Calculated properties

| Formula | Space group | System | Method | Remark | Result | measured |
|---|---|---|---|---|---|---|
| monoclinic ordered Li2Zr0.5Ti0.5O3 | C2/m, No. 12 | - | G0W0 from r2SCAN, before the exciton | - | calculated QP gap Eg (G₀W₀, no e–h interaction) 4.95 eV | - |
| monoclinic NiVO5As | C2/c, No. 15 | - | r2SCAN+U | the magnetic order is undecided | magnetic moment per atom 0.50 μ_B/atom | - |
| orthorhombic HgPt2Ca2 | Immm, No. 71 | - | r2SCAN | - | density 10.01 g cm⁻³; energy relative to the most stable decomposition products -28 meV atom⁻¹; E_coh per atom 4.08 eV/atom; N(EF) 0.42 per eV per atom | - |
| CsCl-type HgLu | Pm-3m, No. 221 | - | r2SCAN | - | formation energy from the elements -0.52 eV/atom | - |
| orthorhombic TiThRa2O6 | Amm2, No. 38 | - | r2SCANh | - | calculated VBM–CBM gap 4.53 eV | - |
| tetragonal Be3P2 | I-42d, No. 122 | - | r2SCAN | - | formation energy from the elements -0.33 eV/atom | - |
| Rb2HgBr4 | Pbam | - | r2SCAN+rVV10 | - | formation energy from the elements -1.37 eV/atom | - |
| tetragonal VBaNa2O4F | I4/mcm, No. 140 | - | r2SCAN | - | formation energy from the elements -2.85 eV/atom | - |
| ErB2C2 | P4/mbm | - | PBE | 4f moments left out | magnetic moment per atom 0.00 μ_B/atom | - |
| tetragonal YB2C2 | P4/mbm, No. 127 | temperature: 2400 | PET-MAD, by classical dynamics | - | mean linear thermal expansion coefficient from 300 to 2400 K by molecular dynamics with a universal interatomic potential 7.7 10⁻⁶/K | - |
| triclinic Cu2LaLiO5 | P-1, No. 2 | - | r2SCAN+rVV10 | - | density 5.11 g cm⁻³; energy relative to the most stable decomposition products 184 meV atom⁻¹; E_coh per atom 4.85 eV/atom | - |
| triclinic Fe2LuO4 | P1, No. 1 | - | r2SCAN+U | - | calculated VBM–CBM gap 0.57 eV | Fe2LuO4 (R-3m): optical gap = 0.5 eV (roughly, the onset of charge transfer from Fe²⁺ to Fe³⁺, at an unstated temperature, from optical transmittance, on a single crystal) |
| triclinic Mo3Mn2O9F4 | P1, No. 1 | - | r2SCAN+U | - | formation energy from the elements -2.19 eV/atom | - |
| Li4Ni2Pt3Ge | R-3m | - | r2SCAN | - | cell volume per atom 12.0 Å3/atom | - |
| trigonal Mn2EuSb2 | P-3m1, No. 164 | - | r2SCAN | - | B0 45 GPa | - |
| monoclinic AuTlRb2S2 | C2/c, No. 15 | - | r2SCAN+rVV10 | - | density 5.47 g cm⁻³; energy relative to the most stable decomposition products 51 meV atom⁻¹; E_coh per atom 3.15 eV/atom | - |
| Sr3MnAsF5 | R3m | - | r2SCAN+U, by a search for non-collinear orders | - | net magnetic moment (non-collinear calculation) 0.00 μB per formula unit | - |
| monoclinic VPt3O8 | C2/m, No. 12 | - | r2SCAN | - | maximum local magnetic moment 0.82 Bohr magnetons; net magnetization 0.00 T; magnetic energy difference ΔE = E_other − EFM (lowest-energy other order) -18 meV per magnetic atom | - |
| hexagonal MoVSc2C4 | P-6m2, No. 187 | - | r2SCAN | - | magnetic moment per atom 0.01 μ_B/atom | - |
| cubic Be4SeF6 | F-43m, No. 216 | - | r2SCAN | - | magnetic moment per atom 0.00 μ_B/atom | - |
| monoclinic NbMgNa3O5 | C2/m, No. 12 | - | G0W0 with the Bethe-Salpeter equation (from r2SCAN) | - | calculated optical gap E_opt from G_0W_0 plus the Bethe-Salpeter equation 4.37 eV; lowest direct excitonic transition energy from G₀W₀ and the Bethe–Salpeter equation 4.37 eV; calculated exciton binding energy Eb accounted for in the optical band gap 1.66 eV | - |
| monoclinic SnBeNa2S4 | Pc, No. 7 | - | r2SCAN | - | density 2.75 g cm⁻³; energy relative to the most stable decomposition products 51 meV atom⁻¹; E_coh per atom 3.66 eV/atom | - |
| rhombohedral MgLi8Ge | R-3m, No. 166 | - | PBE | - | density 1.42 g cm⁻³; energy relative to the most stable decomposition products 23 meV atom⁻¹; E_coh per atom 1.96 eV/atom; N(EF) 0.32 per eV per atom | - |
| triclinic Sr12O26 | P-1, No. 2 | - | r2SCAN, for its lowest face | - | specific surface energy 0.33 J m⁻² | - |